With PBE+D3(BJ), we obtain for Sb4As3I3 (C2/m) ((001) in-plane biaxial strain of +2%) a largest Sb–ligand distance in the first coordination shell of 3.670 Å and an ε⊥ (normal to the (001) plane) of -2.325 %.

Calculations on Ge2SSe (R-3m) with PET-MAD-S 1.6 (machine-learned potential) (remark: without LO-TO splitting) yield a highest phonon wavenumber at q = 0 (without LO–TO splitting) of 185 cm^-1.

With r2SCAN, we obtain for SrH2 (Fm-3m) (remark: without LO-TO splitting) a highest phonon wavenumber at q = 0 (without LO–TO splitting) of 884 cm^-1.

Calculations on stannite-type Cu2CdSiTe4 (under 8 GPa) with PBEsol yield a volume of 24.4 Å3/atom.

Calculations on NaLiCl2 (P4/mmm) (biaxially strained by -4.5% in the (001) plane, cell otherwise fixed) with PBE yield a mean nearest-neighbour distance of 2.609 Å, a shortest Li nearest-neighbour distance of 2.609 Å and a largest Li–ligand distance in the first coordination shell of 2.729 Å.

Calculations on Zn4SSe2Te (I-4) (+2.25% uniaxial strain along [100], other dimensions held) with HSE06@PBE yield a calculated min. direct gap of 1.950 eV.

Calculations on C3Si (P-4m2) with HSE06@PBE yield a calculated min. direct gap of 2.917 eV.

Calculations on AgCdInSb2 (Cmc2_1) ((001) in-plane biaxial strain of +2%) with PBE yield a largest In–ligand distance in the first coordination shell of 3.196 Å and an ε⊥ (normal to the (001) plane) of -2.279 %.

Calculations on In2O (Pn-3m) with PBE yield a volumetric mass density of 6.079 g/cm3, a mean nearest-neighbour distance of 2.217 Å, a unit-cell parameter a of 5.120 Å and an average of the 2 shortest interatomic distances from the In site of 2.217 Å. When In2O (phase not stated) is measured, the density is 6.99 g/cm³.

Calculations on In2PAs (P-4m2) ((001) in-plane biaxial strain of +3%) with LAK yield a calculated band gap Eg of 0.43 eV.

With vdW-DF-cx, we obtain for paraelectric LiNbO3 (R-3c) a volume of 10.8 Å3/atom. When LiNbO3 (R-3c) is measured, the volume is 10.29 Å³/atom (diffraction).

With PBEsol, we obtain for KTiOSe (Pmm2) ((100) in-plane biaxial strain of +1.5%) a unit-cell parameter a of 3.463 Å, a unit-cell parameter b of 4.311 Å, a lattice constant c of 6.327 Å, a volumetric mass density of 3.199 g/cm3, a mean nearest-neighbour distance of 2.249 Å and a shortest O nearest-neighbour distance of 1.914 Å.

With PBE, we obtain for Sc2CrPdSi3 (Pnma) a volume of 16.3 Å3/atom.

Calculations on CdZn2Se3 (P3m1) with vdW-DF-cx yield a volume of 25.0 Å3/atom.

Calculations on Cu2In3Sn (Amm2) (under 4.5 GPa) with SCAN yield a N(E) within ~0.2 eV of EF of 0.346 states/eV per atom.

Calculations on tetragonal AgI with PBE+D3(BJ) yield a softest optical mode frequency at q = 0 (negative if unstable) of 37.41 cm^-1.